We ran PBEsol on CdMg5Te3Se3 in Pmm2, no. 25 and found that its formation energy is -0.9 eV per atom.

We ran SevenNet-l3i5 (machine-learned potential) on MgCuZn3O5 in Imm2 and found that its lowest optical phonon at the zone centre (negative if imaginary) is 76.07 cm⁻¹.

When alpha-arsenic telluride in C2/m, no. 12 (under biaxial strain of +2% in the (001) plane) is calculated with HSE06+D3 (remark: without LO-TO splitting), the highest zone-center phonon frequency is 213 cm⁻¹. As measured, unstrained As2Te3 (alpha, monoclinic, C2/m) has a highest zone-centre phonon of 200 cm⁻¹ (powder, 300 K, Raman spectroscopy).

We ran r2SCAN on CsBr2 in C2/m, no. 12 and found that its lattice constant a is 6.997 Å, its lattice constant b is 6.996 Å, its lattice constant c is 11.62 Å, its density is 3.581 g/cm³, its mean distance to the nearest neighbour is 3.017 Å and its β of the conventional cell is 107.4 °.

We ran MACE-MPA-0 (machine-learned potential) on Mo4RuNb3 in P4/mmm, no. 123 and found that its shear modulus (Hill average) is 67.03 GPa, its Young's modulus (Hill average) is 185.6 GPa, its elastic constant C11 is 395.4 GPa, its elastic constant C12 is 204.1 GPa, its elastic constant C13 is 194.8 GPa and its elastic constant C33 is 437.7 GPa.

We ran HSE06 on Nb4Se3S in P-6m2, no. 187 (at a pressure of 15 GPa) and found that its calculated band gap is 0.0 eV.

We ran OFR2 on Ni5Fe in P-6m2, no. 187 and found that its net magnetic moment is 1.0 μB per atom.

When ScTiAl6 in P-6m2 is calculated with optB86b-vdW, the formation energy is -0.4 eV per atom.

When ZnGePAs in R3m is calculated with r2SCAN, the density of states within about 0.2 eV of the Fermi level is 0.044 states/eV per atom.

When Ni2ZrSi2 in I4/mmm, no. 139 is calculated with WC, the density of states within about 0.2 eV of the Fermi level is 0.584 states/eV per atom.

When Zn4KP2As in P4/mmm, no. 123 is calculated with HSE06, the formation energy is -0.4 eV per atom.

We ran PBEsol+DMFT on CsCl-type cobalt monosilicide (+2.25% shear deformation between [001] and [110]) and found that its largest lasting moment of a d shell in the paramagnet is 0.256 μB, its largest instantaneous moment of a d shell is 1.315 μB and its mass enhancement of the quasiparticles is 1.448.

When ZnHg2Cd2S5 in R3m, no. 160 (under biaxial strain of +1.5% in the (0001) plane) is calculated with PBEsol, the energy relative to the unstrained cell is 3.257 meV/atom and the mean in-plane stress, positive in tension is 1.454 GPa.

When ZrTi2CuCd2 in I4/mmm (on the lattice of ZrTi2CuIn2) is calculated with HSE06, the calculated band gap is 0.0 eV.

We ran r2SCAN on Sn2MgP2 in Cmc2_1, no. 36 (remark: without LO-TO splitting) and found that its highest zone-center phonon frequency is 365 cm⁻¹.

When V2Nb in I4_1/amd, no. 141 is calculated with WC, the density of states within about 0.4 eV of the Fermi level is 1.319 states/eV per atom.